Volume: theory against experiment

Ba6Co11Ga2O26 (P-3m1). Calculations give 11.73 Å³/atom with r²SCAN+U. Experiment gives 11.58 Å³/atom (diffraction).

CsNa2Cl3·2H2O (C2/c). Calculations give 17.43 Å³/atom with DFT (r2SCAN). Measurements give 17.72 Å³/atom (diffraction).

Fe3Al2Si3 (P-1). Calculations give 11.94 Å³/atom with DFT (PBEsol), 12.28 Å³/atom with DFT (PBE), 11.76 Å³/atom with hybrid DFT (HSE06), 11.96 Å³/atom with DFT (r2SCAN) and 11.9 Å³/atom with r²SCAN+rVV10. In the lab it is 12.54 Å³/atom (293 K, diffraction).

CaCTeO5 (Pbca). Calculations give 12.54 Å³/atom with r²SCAN+rVV10 and 12.83 Å³/atom with DFT (r2SCAN). Measurements give 12.92 Å³/atom (diffraction).

Nb(S2)(P2S6) (Cmce). Calculations give 25.55 Å³/atom with r²SCAN+rVV10. Measurements give 25.61 Å³/atom (diffraction).

CeRhGe (Pnma). Calculations give 19.5 Å³/atom with DFT (r2SCAN). In the lab it is 19.69 Å³/atom (diffraction).

C12H10O4S2 (P-1). Calculations give 10.08 Å³/atom with r²SCAN+rVV10. Experiment gives 10.84 Å³/atom (296 K, diffraction).

C5H5N9O6 (P-1). Calculations give 10.16 Å³/atom with r²SCAN+rVV10. Experiment gives 10.58 Å³/atom (107 K, diffraction).

NpAs2 (P4/nmm). Calculations give 19.64 Å³/atom with DFT (LDA), 21.1 Å³/atom with PET-OMat-S (machine-learned potential), 21.9 Å³/atom with DFT (r2SCAN), 21.27 Å³/atom with DFT (PBE) and 20.14 Å³/atom with DFT (PBEsol). Measurements give 20.95 Å³/atom (diffraction).

Fe7(AsO4)6 (P-1). Calculations give 12.27 Å³/atom with r²SCAN+U. Measurements give 12.10 Å³/atom (293 K, diffraction).

antifluorite K2Te. Calculations give 45.84 Å³/atom with hybrid DFT (HSE06), 45.68 Å³/atom with DFT (r2SCAN), 44.13 Å³/atom with DFT (PBEsol), 44.75 Å³/atom with rev-vdW-DF2 and 46.36 Å³/atom with MACE-MPA-0 (machine-learned potential). Experiment gives 46.50 Å³/atom (diffraction).

Na3La9O3(BO3)8 (P-62m). Calculations give 12.69 Å³/atom with DFT (r2SCAN). Measurements give 12.73 Å³/atom (diffraction).